compound, symmetry, method, result, experimental value
orthorhombic ZnGeN2, "Pna21, no. 33", HSE06, calculated minimum vertical gap between the valence and conduction bands 3.30 eV, band gap 3.4 eV (direct)
monoclinic InGaO3, C2/m, "a calculation of effective masses (r2SCAN on HSE06's structure, without spin-orbit coupling)", hole effective mass in the lightest direction 1.56 m₀; largest principal effective mass of holes 24.3 m₀; separation ΔE between the top valence band and the next lower band at the hole band edge 0.34 eV; smallest vertical gap to the next band up among states near the conduction band edge 3.74 eV; minimum energy spacing between the highest and second-highest valence bands near the band edge 0.10 eV; magnitude of the exchange splitting of the conduction band edge 0.00 eV, -
Cs2GeI2Cl2, "Fmm2, no. 42", r2SCAN+rVV10, magnetic moment per atom 0.00 μ_B/atom, -
LaScN2, "R-3m, no. 166", r2SCAN, mean atomic volume 14.8 Å3/atom, -
Ba2Pb, "I4/mmm, no. 139", r2SCAN+rVV10, mean atomic volume 44.8 Å3/atom, -
AgGa, "R-3m, no. 166", PBEsol, ρ_calc 8.88 g/cc; Fermi-level density of states 0.34 per eV per atom, -
SrPtBe, "P213, no. 198", r2SCAN, room-temperature resistivity 90.2 micro-ohm cm, -
Cu3AlSn, "P-6m2, no. 187", r2SCAN, r2SCAN resistivity of a square wire of width 8 nm at 300 K 22.1 micro-ohm cm, -
HfBe2, "P63/mmc, no. 194", r2SCAN, ρ_calc 8.33 g/cc; cohesive energy per atom 4.86 eV atom⁻¹; Fermi-level density of states 0.216 per eV per atom, HfBe2 (P6/mmm): density 8.322 g/cm³ (X-ray density)
La2SnS4, "Cc, no. 9", r2SCAN+rVV10, formation energy per atom -1.94 eV atom⁻¹, -
ordered CdTe0.5Se0.5, "P-4m2, no. 115", r2SCAN+rVV10, calculated band-gap energy 0.91 eV, -
CsCl-type TlI, "Pm-3m, no. 221", "PBEsol, with the gap widened to HSE06's", electronic part of the relative permittivity after widening the bandgap to that of HSE06 6.3; static dielectric constant with the band gap corrected to the HSE06 value 72.7, -
Th3P4-type La3Te4, -, "PBEsol, Reuss's bound at 300 K", PBEsol Reuss bulk modulus K_R at 300 K 55.1 GPa, bulk modulus 50 GPa (experimental value quoted in Table 1)
beta-Ga2Se3, -, the Wannier-Mott model (on r2SCAN's masses and permittivity), exciton radius in the hydrogenic Wannier-Mott model 30.1 Å; exciton binding energy E_b (Wannier–Mott model) 0.034 eV, -
Rb4PdBr2, "I-42d, no. 122", "r2SCAN+rVV10, averaged at 300 K", ⟨m_h*⟩ 1.63 m₀, -
MoONCl, "P21/m, no. 11", r2SCAN+D4, "m*_DOS,e 1.63 m₀; smallest vertical gap to the next band up among states near the conduction band edge 0.17 eV; effective electron mass m_n* in the direction of lowest mass 0.55 m₀; electron effective mass in the heaviest direction 3.91 m₀; interband spacing to the next-higher band at the electron band edge 0.35 eV; density of states effective mass of holes m_dh 7.24 m₀", -